First-principles data

ordered Ge0.75Sn0.25 (space group No. 156) was studied in r²SCAN+SOC, where its density of states within about 0.2 eV of the Fermi level equals 0.048 states/eV per atom.
Within r²SCAN, rutile VO2 (space group P42/mnm) is found to have a lowest optical phonon at the zone centre (negative if imaginary) of -292.9 cm⁻¹.
Within CHGNet 0.3.0+D3(BJ) (machine-learned potential), Hf3SnO8 (space group No. 156) is found to have a volume of 30.0 Å³/atom.
Zn2SbBr (space group No. 156) was studied in DFT-LDA, where its density of states within about 0.2 eV of the Fermi level equals 0.173 states/eV per atom.
As measured, unstrained GeO2 (P42/mnm) has a volume of 9.22 Å³/atom (diffraction). rutile germanium dioxide (space group No. 136) (biaxially strained by -1% in the (100) plane) was studied in GGA-PBEsol, where its volume equals 9.4 Å³/atom.
Within PET-OMat-S (machine-learned potential), Ru2GeSi (space group P21) (+1.5% biaxial strain in the (001) plane, other dimensions held) is found to have a lowest optical phonon at the zone centre (negative if imaginary) of 116.3 cm⁻¹.
Within GGA-PBEsol, AlGaO3 (space group No. 161) (remark: doubtful: it includes the strain energy of another functional's geometry) is found to have a formation energy of -2.49 eV/atom.
Within vdW-DF2, ReVS3Te (space group No. 156) is found to have a net magnetic moment of 0.12 μB/atom.
Experiment gives unstrained Ag3BO3 (R32) a volume of 13.59 Å³/atom (diffraction). Within GGA-PBEsol, Ag3BO3 (silver orthoborate) (space group No. 155) (uniaxial strain ∥ [0001]: +1.2%) is found to have a volume of 12.9 Å³/atom.
Co2NI (space group P-4m2) was studied in GGA-PBEsol, where its elastic Debye temperature equals 180.9 K.
NiCoCu (space group No. 107) was studied in SevenNet-l3i5 (machine-learned potential), where its volume equals 11.1 Å³/atom.
AuTe2I (space group No. 51) ([010], [100] shear strain component = +4.5%) was studied in DFT-LDA, where its calculated band gap equals 0.00 eV.
Within r²SCAN, NbVO4 (space group No. 65) (+3% equibiaxial strain in (001), other strain components zero) is found to have a density of states within about 0.2 eV of the Fermi level of 0.310 states/eV per atom, a spin polarisation near the Fermi level of 98.32 %, a largest spin moment on one atom of 1.821 μB, an energy relative to the unstrained cell of 28.38 meV/atom and a mean in-plane stress, positive in tension of 12.24 GPa.
Within GGA-PBEsol, Heusler LiPd2Ga (space group Fm-3m) is found to have a volume of 13.3 Å³/atom.
Na3GdBr6 (space group R3) (+1.5% uniaxial strain along [0001]) was studied in PET-OMat-S (machine-learned potential), where its energy relative to the unstrained cell equals 0.413 meV/atom and its uniaxial stress, positive in tension equals 0.271 GPa.
Within MACE-MPA-0 (machine-learned potential), LaN (lanthanum nitride) (space group No. 225) (at the lattice parameters of PrN) is found to have a shear modulus (Hill average) of 71.42 GPa, a Young's modulus (Hill average) of 186.2 GPa, an elastic constant C11 of 256.9 GPa, an elastic constant C12 of 108.6 GPa, an elastic constant C44 of 69.66 GPa and a Poisson's ratio (Hill average) of 0.304.
Experimentally, ZnSe (P63mc) has a band gap of 2.8 eV (wurtzite, 300 K, direct). wurtzite zinc selenide was studied in LDA (VWN), where its calculated smallest direct gap equals 1.143 eV.
MnNa2GeS4 (space group No. 121) (biaxially strained by -1.2% in the (110) plane) was studied in GGA-PBEsol, where its net magnetic moment equals 0.00 μB/atom.
FeGdGe2O7 (space group No. 67) was studied in PBE+U, where its formation energy equals -2.43 eV/atom.
InLiCl4 (space group No. 166) (at p = 6 GPa) was studied in DFT-LDA, where its calculated smallest direct gap equals 2.600 eV.
Within HSE06@PBE, Cs2SiCl2F4 (space group No. 139) (biaxially strained by -1% in the (110) plane) is found to have a calculated smallest direct gap of 7.000 eV.
HfZrTi2Si8 (space group Cm) (at 6 GPa) was studied in GGA-PBE, where its density of states within about 0.4 eV of the Fermi level equals 0.265 states/eV per atom.
ZrSe2 (space group P42/nmc) was studied in GGA-PBE, where its volume equals 24.2 Å³/atom.
A sheet of MoSeTe (+1.5% uniaxial strain along a shortest lattice vector) was studied in GGA-PBE (remark: doubtful), where its ionization energy equals 4.81 eV.
Within r²SCAN, VTaC2 (space group No. 123) (at the lattice parameters of TaNbC2) is found to have a bulk modulus of 215 GPa.
Within PBE+D3(BJ), Sb4S3Te3 (space group C2/m) (+1% biaxial strain in the (001) plane) is found to have an energy relative to the unstrained cell of 1.103 meV/atom and a mean in-plane stress, positive in tension of 0.611 GPa.
Experiment gives Co (hexagonal) a saturation moment per atom of 1.715 μB (saturation moment at 0 K). dhcp cobalt was studied in PW91, where its net magnetic moment equals 1.60 μB/atom.
Within CHGNet 0.3.0 (machine-learned potential), Co3NiSi8 (space group No. 65) is found to have a volume of 13.0 Å³/atom.
Within r²SCAN, Co3Ag (space group No. 221) (remark: doubtful: it includes the strain energy of another functional's geometry) is found to have a formation energy of 0.30 eV/atom.
Within PET-OMAD-S (machine-learned potential), SnCdSeTe (space group No. 156) is found to have an elastic constant C44 of 12.22 GPa and a Poisson's ratio (Hill average) of 0.402.
Experiment gives Ni (Fm-3m) a C12 of 154.9 GPa (fcc, 298 K), a C44 of 123.5 GPa (single crystal, 298 K), an ordered moment of 0.62 μB (for Ni, neutron scattering), a Poisson's ratio of 0.31 (fcc), a longitudinal speed of sound of 5850 m/s and a transverse speed of sound of 3 km/s (isotropic). Ni (space group Fm-3m) was studied in r²SCAN, where its elastic constant C12 equals 174.2 GPa, its elastic constant C44 equals 150.0 GPa, its largest spin moment on one atom equals 0.787 μB, its Poisson's ratio (Hill average) equals 0.286, its longitudinal speed of sound in a polycrystal equals 6.300 km/s and its transverse speed of sound in a polycrystal equals 3.450 km/s.
Within GGA-PBEsol, InLu3N4 (space group No. 12) (C2/m ordering, 42% unlike pairs) (remark: doubtful) is found to have a calculated band gap of 0.78 eV.